When a two-dimensional structure of GeTe (germanium telluride) is calculated with GGA-PBE, the electron affinity (EA) is 3.38 eV.
We ran GGA-PBEsol on the (110) face of chalcopyrite silver aluminum sulfide (slab thickness = 8.0 Å) and found that its electron affinity (EA) is 3.98 eV.
When a two-dimensional structure of WSTe (No. 160) (2-layer) is calculated with GGA-PBE (remark: doubtful), the electron affinity (EA) is 3.02 eV.
When the (110) face of Zn2SO (No. 123) (slab thickness = 9.5 Å) is calculated with GGA-PBE, the electron affinity (EA) is 4.77 eV.
We ran DFT-LDA on the (110) face of zinc blende mercury selenide (slab thickness = 17.4 Å) and found that its electron affinity (EA) is 5.38 eV.
We ran GGA-PBEsol on the (100) face of ordered Mg0.2Cd0.8S0.2Se0.8 (No. 44) (slab thickness = 4.3 Å) and found that its electron affinity (EA) is 3.79 eV.
We ran WC on the (11-20) face of rhombohedral lanthanum oxyfluoride (slab thickness = 4.0 Å) and found that its electron affinity (EA) is 0.61 eV.
We ran HSE on the (010) face of YSc2N3 (yttrium scandium nitride) (No. 71) (slab thickness = 9.4 Å) and found that its electron affinity (EA) is 2.70 eV.
As measured, the (110) surface of ZnSe (F-43m) has an electron affinity of 4.12 eV ((110) face, photoemission ionisation energy minus band gap). We ran GGA-PBE on the (110) face of sphalerite zinc selenide (slab thickness = 11.9 Å) and found that its electron affinity (EA) is 3.77 eV.
We ran r2SCAN+rVV10 on a two-dimensional structure of SnGePCl (No. 31) (layer count 1) and found that its electron affinity (EA) is 4.48 eV.
We ran GGA-PBE on the (11-20) surface of Cd2HgSeTe2 (P3m1) (9.0 Å film) and found that its electron affinity (EA) is 4.14 eV.
We ran GGA-PBE on a sheet of BiSbTe3 (P2/m) (1 layer) and found that its electron affinity (EA) is 4.24 eV.
When the (11-20) face of ordered Mg0.4Cd0.2Zn0.4S (No. 160) (slab thickness = 5.9 Å) is calculated with GGA-PBEsol, the electron affinity (EA) is 3.49 eV.
We ran PBEsol+D3(BJ) on a two-dimensional structure of BiSbSe2Te (No. 160) (2-layer) and found that its electron affinity (EA) is 4.86 eV.
When the (11-20) surface of 2H-SiC (P63mc) (10.8 Å film, hydrogen-capped) is calculated with HSEsol, the electron affinity (EA) is 2.05 eV.
We ran HSE on a neutral molybdenum-on-selenium antisite defect in a sheet of MoSSe (36-atom host supercell) (remark: doubtful) and found that its electron affinity (EA) is 4.71 eV.
We ran r2SCAN+rVV10 on a two-dimensional structure of CrSBr (chromium sulfide bromide) (No. 59) (2-layer) and found that its electron affinity (EA) is 5.44 eV.
In the lab, ZnS (zincblende, F-43m) shows an electron affinity of 3.9 eV. We ran HSE06@PBE on the (11-20) face of wurtzite zinc sulfide (No. 186) (slab thickness = 5.8 Å) and found that its electron affinity (EA) is 3.24 eV.
We ran GGA-PBEsol on the (100) face of GeSi5 (No. 119) (d_slab = 7.7 Å, hydrogen termination) and found that its electron affinity (EA) is 3.59 eV.
We ran GGA-PBE on the (11-20) face of LiBiO3 (lithium bismuthate) (No. 167) (slab thickness = 10.9 Å) and found that its electron affinity (EA) is 7.21 eV.
We ran HSE on substitutional antimony on the tin site in a sheet of TiSn2S6 (titanium tin sulfide) (1 in every 6 substituted) and found that its electron affinity (EA) is 5.69 eV.
We ran HSE06@PBE on the (001) face of monoclinic AlGaO3 (slab thickness = 16.7 Å) and found that its electron affinity (EA) is 4.28 eV.
We ran GGA-PBEsol on the (110) face of CuInTe2 (copper indium telluride) (No. 122) (slab thickness = 6.5 Å) and found that its electron affinity (EA) is 4.38 eV.
We ran MS2 on the (11-20) surface of GaBSb2 (R3m) (6.1 Å film) and found that its electron affinity (EA) is 4.10 eV.